Calculated properties

Task: estimate the B3LYP+SOC result for BaSrN6Cl2 in Pm.
Answer: computed band gap Eg 5.8 eV

Task: estimate the r2SCAN+rVV10 result for LiMgGaO3 in Imm2, No. 44.
Answer: effective mass of electrons 0.35 m0

Q: What does N12 give for InAl3SbAs3 in P3m1 (+3% biaxial strain in the (10-10) plane, other dimensions held) (remark: doubtful: the gap is so narrow that the bands may be crossed or inverted)?
A: The computed band gap Eg is 0.1 eV.

Q: What does vdW-DF2 give for RbLi5O6 in Imm2, No. 44 (remark: doubtful: the cell and its end members may not have kept one structure)?
A: The alloy formation enthalpy from the Immm parent compounds RbO and LiO is 91.68 meV atom⁻¹.

Task: estimate the DFT (PBEsol) result for Hf2TiRh in P4/mmm, No. 123.
Answer: density of electronic states g(E) within roughly 0.2 eV on either side of the Fermi level 1.241 states/eV per atom, Voigt–Reuss–Hill shear modulus 57.00 GPa, isotropic Young's modulus in the Voigt–Reuss–Hill (VRH) scheme 151.5 GPa, C11 212.1 GPa, C12 123.7 GPa and C13 117.1 GPa

Q: What does r2SCAN+D3(BJ)-ATM give for C2ClNO in P-1, No. 2 (at 6 GPa)?
A: The volume is 13 A^3/atom.

Q: What does r2SCAN meta-GGA give for B4PAs2Sb in Pmm2, No. 25 (+1% biaxial strain in the (100) plane)?
A: The volume is 14 A^3/atom.

Task: estimate the r2SCAN meta-GGA result for SrCuP in P63/mmc (on the lattice of BaCuP).
Answer: density of electronic states g(E) within roughly 0.2 eV on either side of the Fermi level 0.125 states/eV per atom

Task: estimate the DFT (PBEsol) result for AlSiP in P3m1, No. 156 (-4.5% biaxial strain in the (0001) plane) (remark: without LO-TO splitting).
Answer: highest optical phonon frequency at Γ 532 cm-1

Task: estimate the HSE06 hybrid DFT result for wurtz-stannite AgCd2GaSe4.
Answer: computed band gap Eg 1.5 eV
As measured, it has a band gap of 1.7 eV (293 K, optical absorption edge).

Task: estimate the r2SCAN meta-GGA result for BAl3P3Sb in Amm2, No. 38.
Answer: effective mass of electrons 0.37 m0

Task: estimate the r2SCAN meta-GGA result for K2PbI4 in C2/m, No. 12.
Answer: effective mass of electrons 0.55 m0

Task: estimate the LDA+SOC result for Ta2Hf2MoP5 in P-6m2, No. 187 (on the lattice of Ta2Nb2MoP5).
Answer: density of electronic states g(E) within roughly 0.2 eV on either side of the Fermi level 0.568 states/eV per atom

Task: estimate the WC result for NbV2SiC4 in P3m1, No. 156.
Answer: density of electronic states g(E) within roughly 0.2 eV on either side of the Fermi level 0.629 states/eV per atom

Q: What does r2SCAN-L give for MgCdZnO3 in P-3m1, No. 164 (-3% uniaxial strain along [0001], other dimensions held)?
A: The strain energy Es is 9.346 meV atom⁻¹ and the σ_uniaxial (tensile > 0) is -8.822 GPa.

Task: estimate the DFT (PBEsol) result for CaMg in Cmmm, No. 65.
Answer: mass per unit volume 1.766 g/cm^3, mean nearest-neighbor separation 3.400 Å, mean Mg–neighbor distance (12 nearest neighbors) 3.575 Å and mean Ca–neighbor distance (12 nearest neighbors) 3.575 Å

Task: estimate the TPSS result for W2Al in P63/mmc.
Answer: volume 15 A^3/atom

Task: estimate the r2SCAN meta-GGA result for B2 LuZn.
Answer: electron-phonon coupling constant λ 0.380 and electronic MFP λe (T = 300 K) 5.643 nm

Task: estimate the MS2 result for HfNbCAl in P63mc.
Answer: computed band gap Eg 0.0 eV

Q: What does CAM-B3LYP give for Mg2STe in P3m1, No. 156 (+1.5% biaxial strain in the (0001) plane)?
A: The computed band gap Eg is 5.1 eV.

Q: What does rVV10 give for In3Te4 in R-3m, No. 166 (-0.75% uniaxial strain along [1-100])?
A: The density of electronic states g(E) within roughly 0.2 eV on either side of the Fermi level is 0.274 states/eV per atom, the strain energy Es is 0.263 meV atom⁻¹ and the σ_uniaxial (tensile > 0) is -0.359 GPa.

Q: What does DFT (PBEsol) give for NaCdCl3 in Pm-3m, No. 221 (remark: without LO-TO splitting)?
A: The highest optical phonon frequency at Γ is 266 cm-1.

Task: estimate the r2SCAN meta-GGA result for CuBi2MnO6 in C2/m, No. 12 (remark: not the ground state).
Answer: volume 12 A^3/atom

Q: What does DFT (PBEsol) give for PdFeOTe in P4/nmm, No. 129?
A: The magnetic moment is 0.8 μB per atom.

Task: estimate the r2SCAN meta-GGA result for ScLaSi2 in Amm2, No. 38.
Answer: electron-phonon coupling constant λ 0.384 and electronic MFP λe (T = 300 K) 4.028 nm

Task: estimate the HSE06 hybrid DFT result for Cs2NaAsBr2Cl4 in I4/mmm, No. 139.
Answer: heat of formation -1.5 eV/atom

Q: What does r2SCAN meta-GGA give for Al3GaC2O2 in Fmm2, No. 42 (-1.6% uniaxial strain along [010])?
A: The lowest ω_opt(Γ) (< 0 if imaginary) is 173.7 cm-1, the average electronic part of the relative permittivity is 5.176 and the polarization-averaged long-wavelength refractive index is 2.275.

Q: What does DFT (PBEsol) give for Ge3Sn6C in R3m, No. 160?
A: The lowest ω_opt(Γ) (< 0 if imaginary) is 26.01 cm-1.

Task: estimate the HSE06 hybrid DFT result for Mg3Ir2RhIn3 in P-62m, No. 189.
Answer: heat of formation -0.4 eV/atom

Task: estimate the HSE06 hybrid DFT result for MoSi2 in P4/mmm (remark: without LO-TO splitting).
Answer: highest optical phonon frequency at Γ 481 cm-1
Experiment gives MoSi2 (I4/mmm) a highest zone-centre phonon of 440 cm⁻¹ (Raman scattering).

Q: What does r2SCAN+D3(BJ) give for Sb2S2Se in R-3m, No. 166 (at 1.5 GPa)?
A: The lattice parameter a is 3.907 Å, the c-axis lattice parameter is 27.52 Å, the mass per unit volume is 5.294 g/cm^3, the mean nearest-neighbor separation is 2.717 Å, the shortest Se–X distance (X in the first shell) is 2.956 Å and the maximum first-shell Se–neighbour separation r_max is 2.956 Å.

Task: estimate the HSE06 hybrid DFT result for Na6H4IBr in C2/m.
Answer: bulk modulus B 18 GPa